Simulation summary

When ScLaLi2Te4 [No. 10] is calculated with DFT (PBEsol), the average volume per atom is 27.7 Å3/atom.
When Mo3Nb5 [No. 123] (at 6 GPa) is calculated with HSE12s, the average volume per atom is 16.3 Å3/atom.
We ran OFR2 on Na3AgI3Br [Pm-3m] and found that its average volume per atom is 29.2 Å3/atom.
When boron nitride (BN) [No. 187] is calculated with rVV10, the average volume per atom is 9.1 Å3/atom. Measurements on BN (F-43m) find a volume of 5.91 Å³/atom (diffraction).
We ran PET-OMat-S (machine-learned potential) on SnGaInZnN4 [No. 6] and found that its average volume per atom is 13.9 Å3/atom.
We ran DFT (r2SCAN) on ZnSr2O2Br2 [No. 12] (ε_biax = +1% in the (100) plane) and found that its average volume per atom is 22.3 Å3/atom.
We ran DFT (r2SCAN) on CuAuSrGe2 [No. 119] (ε_biax = +1.5% in the (001) plane) and found that its average volume per atom is 20.3 Å3/atom.
When Cs2NaRhCl6 [Fm-3m] is calculated with DFT (PBEsol), the average volume per atom is 26.5 Å3/atom.
When NiCaSiGe2 [No. 107] is calculated with PET-OMat-S (machine-learned potential), the average volume per atom is 17.8 Å3/atom.
When AlZnPt2Sr [No. 119] is calculated with MACE-MPA-0 (machine-learned potential), the average volume per atom is 20.3 Å3/atom.
When MgYZn2Ga [I-4m2] is calculated with hybrid DFT (HSE06), the average volume per atom is 19.6 Å3/atom.
When CaCdAl8O14 [C2] (+0.75% uniaxial strain along [010]) is calculated with DFT (PBEsol), the average volume per atom is 12.3 Å3/atom.
We ran PET-OMat-S (machine-learned potential) on YCaTeSe [No. 160] and found that its average volume per atom is 27.7 Å3/atom.
When SnAlSc6 [No. 123] is calculated with PET-OMAD-S (machine-learned potential), the average volume per atom is 21.4 Å3/atom.
When ZnHgSe2 [No. 8] (at 1 GPa) is calculated with WC, the average volume per atom is 25.8 Å3/atom.
When MgGeF6 [Fm-3m] is calculated with SOGGA, the average volume per atom is 13.5 Å3/atom.
When gallium orthophosphate (GaPO4) [No. 82] (uniaxial [110] strain of +1%) is calculated with DFT (r2SCAN), the average volume per atom is 15.1 Å3/atom. As measured, unstrained GaPO4 (P3121) has a volume of 12.60 Å³/atom (173 K, diffraction).
We ran PET-MAD-S 1.6 (machine-learned potential) on Ba4As9P3 [No. 1] and found that its average volume per atom is 28.0 Å3/atom.
When stannite CdCu2SiTe4 is calculated with PET-OMAD-S (machine-learned potential), the average volume per atom is 27.5 Å3/atom.
When In2Al2P3As [P-4m2] is calculated with hybrid DFT (HSE06), the average volume per atom is 23.6 Å3/atom.
When wurtzite zinc telluride [No. 186] (ε_biax = +1% in the (11-20) plane) is calculated with MACE-MPA-0 (machine-learned potential), the average volume per atom is 30.3 Å3/atom. Experiment gives unstrained ZnTe (P63mc) a volume of 27.59 Å³/atom (diffraction).
We ran DFT (PBEsol) on Ga2S2Te [No. 9] (uniaxial [100] strain of -1.5%) and found that its average volume per atom is 24.9 Å3/atom.
When SnAs2Te4 [No. 166] is calculated with rVV10, the average volume per atom is 30.6 Å3/atom.
We ran PET-MAD-S 1.6+D3(BJ) (machine-learned potential) on MgGePAs [No. 24] and found that its average volume per atom is 23.1 Å3/atom.